Simulation summary

## cuprite Cu2O, P = 12 GPa
PET-OMat-S+D3(BJ) (machine-learned potential) results
volume: 11.7 Å³ per atom
measured: Cu2O (Pn-3m) at ambient pressure: volume 12.96 Å³/atom (diffraction)

## NiSi3P4 in I-42m, (001)-plane biaxial strain: -4.5%, cell clamped out of plane
DFT (LDA) results
remark: doubtful: the gap is so narrow that the bands may be crossed or inverted
calculated smallest direct gap: 0.579 eV

## graphite (C) in P6_3/mmc, (0001) biaxial strain, ε = +1%
DFT (LDA) results
volume: 8.9 Å³ per atom
measured: unstrained C (P63/mmc): volume 8.82 Å³/atom (diffraction)

## NaCl-type BaS, (111) biaxial strain, ε = +1.5%
revPBE results
hole mass (harmonic mean over directions): 0.628 m_e
energy relative to the unstrained cell: 3.210 meV/atom
mean in-plane stress, positive in tension: 0.986 GPa

## rock-salt ZrN in Fm-3m
PET-OMAD-S (machine-learned potential) results
volume: 11.8 Å³ per atom
measured: volume 11.99 Å³/atom (diffraction)

## CrB-type VB
DFT-PBEsol results
volume: 8.9 Å³ per atom
measured: volume 9.16 Å³/atom (295 K, diffraction)

## InAlN2 in R3m, -1.5% biaxial strain in the (0001) plane
DFT-PBEsol results
mean electron mass: 0.13 electron masses

## zinc-blende CdS
PBEsol on HSE06 bands + spin-orbit coupling results
electron mobility at 300 K (mean over directions): 386.6 cm²/(V s)
hole mobility at 300 K (mean over directions): 29.88 cm²/(V s)
measured: electron mobility 20 cm²/(V s) (sphalerite); CdS (wurtzite, P63mc): hole mobility 50 cm²/(V s) (300 K)

## Ti2Ga in P63/mmc, -4.5% biaxial strain in the (0001) plane, other dimensions held
PBE+SOC results
density of states within about 0.2 eV of the Fermi level: 0.936 states/eV per atom

## cubic BAs in F-43m, (110) biaxial strain, ε = +2.4%
DFT-r2SCAN results
volume: 14.3 Å³ per atom
measured: unstrained BAs (F-43m): volume 13.63 Å³/atom (diffraction)

## c-BN, (001) biaxial strain, ε = -1.5%
SevenNet-0+D3(BJ) (machine-learned potential) results
lowest optical phonon at the zone centre (negative if imaginary): 806.4 cm⁻¹

## NiCoSi2 in P4/mmm
DFT-PBEsol results
remark: without LO-TO splitting
top optical phonon: 394 cm⁻¹

## CaGe2 in I4/mmm
rev-vdW-DF2 results
energy of formation: -0.28 eV per atom

## CaAl2Se4 in I-4
rSCAN results
mean electron mass: 0.31 electron masses

## ordered LiI0.875Cl0.125 in Fm-3m
DFT-PBEsol results
energy of formation: -1.43 eV per atom

## cubic K3Bi
WC results
mean electron mass: 0.05 electron masses